CuCdF4 (I4/mcm): calculated and measured properties

Volume
- calculated, DFT-r2SCAN: 12.17 Å³/atom
- calculated, r²SCAN+rVV10: 12.03 Å³/atom
- calculated, r²SCAN+U+rVV10: 12 Å³/atom
- calculated, r²SCAN+U: 12.17 Å³/atom
- calculated, PBEsol+U: 12.15 Å³/atom
- calculated, SevenNet-0 (machine-learned potential): 12.92 Å³/atom
- calculated, DFT-PBE: 12.89 Å³/atom
- experiment: 12.21 Å³/atom (293 K, diffraction)

Lattice constant c
- calculated, DFT-PBE: 10.42 Å
- experiment: 10.32 Å (293 K, diffraction)

Lattice constant a
- calculated, DFT-PBE: 5.449 Å
- experiment: 5.328 Å (293 K, diffraction)